Simulation summary

We ran r²SCAN+rVV10 on the (101) surface of CuAlCl4 (P-42c) and found that its ionization energy is 6.0 eV. When Na2Sr3P4 (P21/c) is calculated with perturbation theory (r²SCAN), the electronic permittivity, as AMSET was given it is 7.2. When Ca₃Ga₂GeO₁₂Sn₂ (I4₁/acd) is calculated with DFT-HSE06, the volume is 12 Å³/atom. We ran r²SCAN+U on RaCr2O6 (C2/m) and found that its bulk modulus is 47 GPa. When lithium bismuth iron oxide (Li₅Bi₂Fe₃O₁₀) (P1) is calculated with r²SCAN+U, the volume is 11 Å³/atom. We ran DFT-r2SCAN on ilmenite-type GeO₃Zn and found that its lattice thermal conductivity in its best direction at 300 K by the Boltzmann equation in r2SCAN is 10.81 W/(m K). We ran DFT-r2SCAN on hafnium titanium nitride (Hf₂TiN₂) (R3̄m) and found that its density is 11.08 g/cm³, its energy above competing phases is 76 meV/atom, its cohesive energy is 6.96 eV/atom and its states at Fermi level is 0.324 per eV per atom. We ran DFT-r2SCAN on rock-salt AgF (treated as non-magnetic) and found that its volume is 15 Å³/atom. Measurements on AgF (Fm-3m) find a volume of 14.89 Å³/atom (diffraction). We ran r²SCANh on gahnite (Al₂O₄Zn) and found that its theoretical band gap is 5.8 eV. When ordered Ga₀.₇₅Al₀.₂₅Sb (P4̄3m) is calculated with DD-RSH-CAM with spin-orbit coupling, the theoretical excess of the least direct gap over the band gap by DD-RSH-CAM is 0.09 eV. When yttrium cobalt germanide (YCo₄Ge₆) (I4̄2m) is calculated with DFT-r2SCAN, the volume is 15 Å³/atom. We ran Boltzmann equation in PET-OMAD, on a structure that the potential relaxed and DFT didn't on Bi8Te3 (R-3m) (temperature: 300) (remark: without scattering by electrons; metallic, and in good metals electrons carry most of the heat; the lattice part leaves out scattering by electrons, so may be too high) and found that its lattice thermal conductivity along b at 300 K by the Boltzmann equation in a learned potential is 1.40 W/(m K) and its lattice thermal conductivity along c at 300 K by the Boltzmann equation in a learned potential is 1.27 W/(m K). When Cd2MnTe3 (P3m1) is calculated with r²SCAN+rVV10 (remark: without LO-TO splitting), the highest zone-center phonon frequency is 193 cm-1. We ran DFT-HSE06 on sodium silver chloride (NaAgCl₄) (P2₁/c) and found that its theoretical least direct gap is 1.89 eV and its theoretical band gap with spin-orbit coupling is 1.89 eV. When Ni2Co(PO4)2 (P21) is calculated with r²SCAN+U, for one domain at 0 K, the size of the longitudinal piezoelectric coefficient d along c is 0.0 pC/N. When TaPt intermetallic (Pmma) is calculated with r²SCAN, from the Fermi surface, the mean plasma frequency is 5.03 eV. When the (001) face of lanthanum aluminum oxide (La₄Al₃O₁₀) (I4/mmm) is calculated with DFT-r2SCAN, the surface energy is 0.9 J/m2. We ran r²SCAN+rVV10 with independent particles and HSE06's gap, where absorption reaches 1 per μm on InAlS3 (P61) (remark: by direct transitions alone, 0.16 eV above the indirect gap) and found that its photon energy at which absorption reaches 1 per μm is 3.64 eV. We ran linear response in r²SCAN on SrCoGa₄ intermetallic (Pmma) and found that its electron-phonon coupling λ is 0.44. We ran DFT-HSE06 on Mg2TeSe (R3m) (temperature: 300) and found that its lattice thermal conductivity along c at 300 K by the Boltzmann equation in HSE06 is 10.82 W/(m K). We ran DFT-HSE06 on FNbO₄Zr (P222₁) and found that its theoretical least direct gap is 4.74 eV and its theoretical band gap with spin-orbit coupling is 4.69 eV. We ran Boltzmann equation in r²SCAN on thallium lutetium oxide (TlLuO₃) (P6₃cm) and found that its share of the lattice thermal conductivity that is tunnelling between modes in r2SCAN at 300 K is 11.47 %, its ratio of the best direction's lattice thermal conductivity to the worst's at 300 K by the Boltzmann equation in r2SCAN is 1.53, its lattice thermal conductivity in its worst direction at 300 K by the Boltzmann equation in r2SCAN is 3.84 W/(m K), its mean width of the phonons, as a share of their frequency, in r2SCAN at 300 K is 3.2 % and its mean lattice thermal conductivity at 300 K by the Boltzmann equation in r2SCAN is 4.51 W/(m K). When calcium zirconium oxide (Ca₂ZrO₄) (Pbam) is calculated with DFT-r2SCAN, the density is 4.22 g/cm³, the energy above competing phases is -7 meV/atom and the cohesive energy is 6.53 eV/atom. We ran DFT-HSE06 on As₄Cd₂GeSi (I4̄) and found that its theoretical least direct gap is 0.93 eV and its theoretical band gap with spin-orbit coupling is 0.87 eV.